Computed values

crystal & space group & case & functional & remark & result & experiment \\
\hline
Heusler Cu2MnIn & - & - & PET-OMATPES (a learned potential that was trained on r²SCAN), at its own relaxed structure and not DFT's & - & ΔH_f -0.09 eV atom⁻¹ & - \\
pyrite FeS2 & Pa-3 & - & revTPSS & - & elastic stiffness constant C33 417 GPa; elastic stiffness constant C44 117 GPa; elastic stiffness constant C66 117 GPa & C44 = 109.4 GPa (pyrite, single crystal, 298 K) \\
kosmochlor (NaCrSi2O6) & - & - & r²SCAN+rVV10 & - & lattice parameter a 9.554 Å; length of lattice vector b 8.676 Å; length of lattice vector c 5.259 Å; interaxial angle β 107.52 deg & a = 9.572, b = 8.709, c = 5.268 Å (single crystal, single-crystal X-ray diffraction, on the paper's own axes) \\
LiH & Fm-3m, No. 225 & - & SCAN & - & ΔH_f -0.49 eV atom⁻¹ & formation enthalpy = -0.469 eV/atom (powder, tabulated standard enthalpy of formation) \\
spinel ZnCr2S4 & - & - & HSEsol & - & highest zone-centre mode frequency (LO/TO splitting included) 414 cm-1 & - \\
SrB6 & Pm-3m, No. 221 & - & r²SCAN+D3 & - & average volume per atom 10.4 Å3/atom & - \\
BaCuSF & P4/nmm, No. 129 & - & r²SCAN & - & E_coh 4.72 eV atom⁻¹ & - \\
BaFe2Se3 & Pnma, No. 62 & - & r²SCAN+D4 & in its own antiferromagnetic order & magnetic moment per atom 0.00 μB/atom & - \\
BaSm2ZnO5 & Pnma, No. 62 & - & GGA-PBEsol & - & ε(0) 23.9 & static permittivity = 18.5 (ceramic, microwave frequency (GHz)) \\
Ba2SmInTe5 & Cmc21, No. 36 & r2SCAN+rVV10 optimized structure & HISS & 4f levels left out & calculated lowest direct bandgap 1.61 eV & - \\
LuPd3 & Pm-3m, No. 221 & - & HSE & - & average volume per atom 16.8 Å3/atom & volume = 16.35 Å³/atom (diffraction) \\
tetragonal LaOCl & P4/nmm, No. 129 & - & r²SCAN & - & ΔH_f -3.49 eV atom⁻¹ & formation enthalpy = -1014 kJ/mol (powder, average of published experimental values) \\
Pd3P2S8 & P-3m1, No. 164 & - & revPBE & it relaxed far from the starting structure & calculated electronic band gap 1.80 eV & optical gap = 2.2 eV (approximate value) \\
UO & Fm-3m, No. 225 & - & vdW-DF3-opt2 & - & m_spin(U) 1.52 Bohr magnetons & - \\
K2Te & Fm-3m & - & PBE0 & - & average volume per atom 45.7 Å3/atom & volume = 45.15 Å³/atom (diffraction) \\
TaMn2 & P63/mmc & - & SCAN & in its own antiferromagnetic order & magnetic moment per atom 0.00 μB/atom & - \\
SrAuSi3 & I4mm, No. 107 & - & LAK & - & lattice parameter a 4.434 Å; length of lattice vector c 9.966 Å & a = 4.409, c = 9.947 Å \\
BaGa2Si2O8 & C2/c, No. 15 & - & r²SCANh & of the electrons alone, at long wavelengths & index of refraction (n) 1.62; birefringence δ 0.0165 & - \\
NaSb & P21/c & - & GGA-PBEsol & - & lattice parameter a 6.715 Å; length of lattice vector b 6.328 Å; length of lattice vector c 12.362 Å; interaxial angle β 117.52 deg & a = 6.8, b = 6.34, c = 12.48 Å (experimental cell quoted from Crystal Structures 1, on the paper's own axes) \\
Cs2Hg6S7 & P42nm, No. 102 & - & HSE06+D3 & - & calculated electronic band gap 1.55 eV & band gap = 1.61 eV \\
NaCl-type SnTe & - & single point on the r2SCAN geometry & r²SCAN0 & - & calculated lowest direct bandgap 0.84 eV & band gap = 0.18 eV (NaCl type, at L) \\
CrBr3 & R-3, No. 148 & - & BEEF-vdW & - & lattice parameter a 6.506 Å; length of lattice vector c 19.581 Å & a = 6.27, c = 18.269 Å (rhombohedral layered, 300 K, hexagonal setting, X-ray powder diffraction) \\
Be3Mn4Si3O12S & P-43n & - & BLYP & in its own antiferromagnetic order & magnetic moment per atom 0.00 μB/atom & - \\
Cd4As2Br3 & Pa-3 & - & vdW-DF2 & - & ΔH_f -0.55 eV atom⁻¹ & - \\
CsInTe2 & C2/c, No. 15 & - & B3LYP & - & ΔH_f -0.95 eV atom⁻¹ & - \\
CuAu-I-type MnPt & - & - & PBE0 & - & average volume per atom 15.1 Å3/atom & volume = 13.79 Å³/atom (diffraction) \\
spinel ZnGa2O4 & - & - & vdW-DF3-opt2 & - & elastic stiffness constant C33 245 GPa; elastic stiffness constant C44 109 GPa; elastic stiffness constant C66 109 GPa & - \\
B2 MgAg & - & - & optB86b-vdW & - & incompressibility 70 GPa & bulk modulus = 64.8 GPa (beta', single crystal, 350 K, from single-crystal elastic constants) \\
CsCl-type CsI & Pm-3m & - & HSE06+D3 & without LO-TO splitting & highest phonon wavenumber at q = 0 (without LO–TO splitting) 66 cm-1 & highest zone-centre phonon = 63.7 cm⁻¹ (give or take 1.7) \\
SbSeI & Pnma, No. 62 & - & HSE & - & calculated electronic band gap 2.08 eV & band gap = 1.7 eV \\
ferroelectric LiTaO3 & - & - & GGA-PBE & - & ΔH_f -2.71 eV atom⁻¹ & formation enthalpy = -1419.2 kJ/mol, or -2.9418 eV/atom (hexagonal, 298 K) \\
K2Mg(CO3)2 & R-3m, No. 166 & - & r²SCAN+D3, Reuss's bound, as under hydrostatic pressure & - & incompressibility 59 GPa & bulk modulus = 57 GPa (single crystal, synchrotron single-crystal XRD in a diamond-anvil cell) \\